TiVO₂ (R-3m) | r2SCAN meta-GGA | volume: 10.5 Å³/atom
LaDyTi2O5S2 (I4mm) | r2SCAN meta-GGA | volume: 15.5 Å³/atom
GaGeAs (Pmn2₁) | r2SCAN+rVV10 | volume: 22.6 Å³/atom
La₃Mg₂Nb₃O₁₄ (P1) | r2SCAN meta-GGA | volume: 13.2 Å³/atom
ZnHf₂Zr₃Ta₂O₁₆ (P1) | r2SCAN meta-GGA | volume: 10.8 Å³/atom
silicon(IV) sulfide (I-43m) | r2SCAN meta-GGA | volume: 27.5 Å³/atom; vs experiment: SiS2 (I-42d): volume = 21.34 Å³/atom (diffraction)
sodium zinc antimonide (Pbca) | r2SCAN meta-GGA | volume: 23.0 Å³/atom; vs experiment: NaZnSb (P4/nmm): volume = 24.61 Å³/atom (diffraction)
ScRhSe (F-43m) | r2SCAN meta-GGA | volume: 18.4 Å³/atom
NaBaCdGaS₄ (I-4) | r2SCAN meta-GGA | volume: 24.7 Å³/atom
Ba2BiTaO6 (C2/m) | r2SCANh | volume: 15.7 Å³/atom
B2 ZrZn | r2SCAN meta-GGA | volume: 18.4 Å³/atom; vs experiment: volume = 18.56 Å³/atom (diffraction)
Ho₁₃Cr₅Sb₆O₄₂ (P1) | r2SCAN+U | volume: 12.1 Å³/atom